CsCl-type YbIr by r2SCAN => lattice constant a 3.355 Å, density 16.06 g/cm³, mean distance to the nearest neighbour 2.906 Å, shortest distance between two atoms 2.906 Å; vs experiment: a = 3.346 Å (diffraction)
Fr₂NiCl₆ (Fm3̄m) by EV93 (remark: doubtful) => mean electronic relative permittivity 3.016, long-wavelength refractive index (mean over directions) 1.737
Mg₂RhAu (Fm3̄m), neutral Au-site vacancy, periodic cell with 32 atoms by r2SCAN => density of states within about 0.4 eV of the Fermi level 0.357 states/eV per atom
Zr₂NiZn₃ (P6₃/mmc), (101̄0) surface plane, slab thickness = 4.4 Å by HSE06 (remark: doubtful: it includes the strain energy of another functional's geometry) => surface energy 1.57 J/m2
Ca₂Cu₄AlGe₃ (C222), Ag dopant on a Cu site (site 3 of 3), 1/12 substitution by HSE06 => density of states within about 0.4 eV of the Fermi level 0.330 states/eV per atom
D019 Mg3Y (P63/mmc) by r2SCAN => density of states within about 0.4 eV of the Fermi level 0.708 states/eV per atom
Mo₃Si₄ (I4/mmm), neutral Mo-site vacancy (10-fold site), periodic cell with 35 atoms by r2SCAN+SOC => density of states within about 0.4 eV of the Fermi level 0.290 states/eV per atom
Ca2Cu3Al (P63/mmc) by PET-MAD-S 1.6 (machine-learned potential) => formation energy -0.17 eV/atom
RbAu₂PSe₄ (I222) by r2SCAN => formation energy -0.44 eV/atom
Mg₅GaSn (P4/mmm) by r2SCAN+SOC (remark: doubtful) => density of states within about 0.4 eV of the Fermi level 0.245 states/eV per atom
NbMoS2Se2 (P-6m2), neutral Se-on-Mo antisite, 24-atom cell by rev-vdW-DF2 => density of states within about 0.4 eV of the Fermi level 0.582 states/eV per atom
In₇GaP₇Sb (Cm), neutral In-site vacancy (site 5 of 7), periodic cell with 32 atoms by MS-PBEl (remark: doubtful: the moment doesn't fit the electron count, so bands are partly filled on this k-mesh) => net spin moment of the cell 1.998 μB, largest spin moment on one atom 0.272 μB